DFT results

formula, space group, experiment, method, remark, result
δ-cesium tin iodide, -, "a = 10.35, b = 4.763, c = 17.684 Å (300 K, diffraction, on the paper's own axes)", PBE, -, a 10.873 Å; lattice constant b 4.818 Å; lattice constant c 18.059 Å
bismuth manganite (BiMnO₃), C2/c, "a = 9.569, b = 5.602, c = 9.879 Å (single crystal, 4.8 K, single-crystal X-ray diffraction, on the paper's own axes)", revPBE+D3, -, a 9.568 Å; lattice constant b 5.532 Å; lattice constant c 9.706 Å; β 108.56 °
CaZn₂P₂, P3̄m1, "a = 4.038, c = 6.836 Å (trigonal P-3m1 Zintl phase, powder X-ray diffraction refinement)", PBE, -, a 4.044 Å; lattice constant c 6.836 Å
K₂AgIn₃Se₆, C2/c, -, PBE, -, a 11.916 Å; lattice constant b 11.900 Å; lattice constant c 21.767 Å; β 98.23 °
Cs2SnI6, Fm-3m, "a = 11.534 Å (10 K, time-of-flight neutron powder diffraction)", vdW-DF2, -, a 12.065 Å
ferruccite (sodium tetrafluoroborate), Cmcm, "a = 6.842, b = 6.272, c = 6.795 Å (293 K, synchrotron powder XRD, on the paper's own axes)", r2SCAN0, -, a 6.742 Å; lattice constant b 6.069 Å; lattice constant c 6.727 Å
NaCl-type sodium iodide, -, a = 6.47 Å, B3LYP, -, a 6.586 Å
Y2Mo4O15, P21/c, "a = 6.811, b = 9.583, c = 10.512 Å (monoclinic, single crystal, 293 K, single-crystal X-ray diffraction, on the paper's own axes)", vdW-DF-cx, -, a 6.774 Å; lattice constant b 9.622 Å; lattice constant c 10.552 Å; β 105.29 °
Ti3AlC2, P63/mmc, "a = 3.07, c = 18.58 Å (polycrystal)", revTPSS, -, a 3.063 Å; lattice constant c 18.568 Å
zinc-blende AlAs, F-43m, "a = 5.662 Å (sphalerite, 298 K)", PBE0, -, a 5.681 Å
Ag₂In₂GeSe₆, Cc, "a = 12.692, b = 7.492, c = 12.644 Å (on the paper's own axes)", PBE, -, a 13.026 Å; lattice constant b 7.679 Å; lattice constant c 12.961 Å; β 109.38 °
BaH2, Pnma, "a = 6.782, b = 4.16, c = 7.843 Å (orthorhombic cotunnite-type, 298 K, Pnma setting, neutron powder diffraction, on the paper's own axes)", optB86b-vdW, -, a 6.725 Å; lattice constant b 4.116 Å; lattice constant c 7.805 Å
rock-salt PbSe, Fm-3m, a = 6.13 Å (powder X-ray diffraction), SCAN, -, a 6.151 Å
RbAg₂SbS₄, P3₂21, "a = 6.63, c = 16.7 Å (crystal structure determination)", RPBE, it relaxed far from the starting structure, a 6.843 Å; lattice constant c 19.542 Å
niobium pentafluoride (NbF₅), C2/m, "a = 9.486, b = 14.297, c = 4.989 Å (single crystal, 100 K, single-crystal XRD, on the paper's own axes)", vdW-DF-cx, -, a 9.775 Å; lattice constant b 14.641 Å; lattice constant c 5.231 Å; β 95.51 °
farringtonite Mg3(PO4)2, P21/c, "a = 10.215, b = 4.739, c = 5.907 Å (chopinite (Mg-sarcopside), Mg3(PO4)2-II, 298 K, P21/a setting, powder XRD, on the paper's own axes)", PBEsol, -, a 5.095 Å; lattice constant b 8.255 Å; lattice constant c 8.875 Å; β 120.90 °
scheelite-type barium tungstate, I4₁/a, "a = 5.629, c = 12.728 Å (polycrystal, 97% dense, X-ray diffraction at room temperature)", r2SCAN, -, a 5.644 Å; lattice constant c 12.687 Å
BaEr₂ZnO₅, Pnma, "a = 7.045, b = 12.298, c = 5.694 Å (orthorhombic green phase (BaY2CuO5 type), (Pbnm setting, x-ray powder Rietveld refinement, on the paper's own axes)", RPBE, -, a 12.443 Å; lattice constant b 5.762 Å; lattice constant c 7.169 Å
wulfenite (lead molybdate), -, "a = 5.434, c = 12.107 Å (diffraction)", r2SCANh, -, a 5.447 Å; lattice constant c 12.047 Å
TbScO3, Pnma, "a = 5.73, b = 7.916, c = 5.464 Å (orthorhombic perovskite, Pnma setting, powder X-ray diffraction, on the paper's own axes)", AM05, -, a 5.698 Å; lattice constant b 7.893 Å; lattice constant c 5.409 Å
magnesium bromide (MgBr₂), P3̄m1, a = 3.82 Å (CdI2 type), PBEsol, -, a 3.819 Å; lattice constant c 6.601 Å
CaFe4Sb12, Im-3, a = 9.162 Å (filled skutterudite), vdW-DF2, -, a 9.579 Å
LiLuF4, I41/a, "a = 5.132, c = 10.59 Å (scheelite type)", r2SCAN0, -, a 5.087 Å; lattice constant c 10.487 Å
KV₂O₄(IO₃)₃, Ima2, "a = 14.136, b = 10.201, c = 8.064 Å (293 K, diffraction, on the paper's own axes)", PBE+U, -, a 13.906 Å; lattice constant b 10.616 Å; lattice constant c 8.238 Å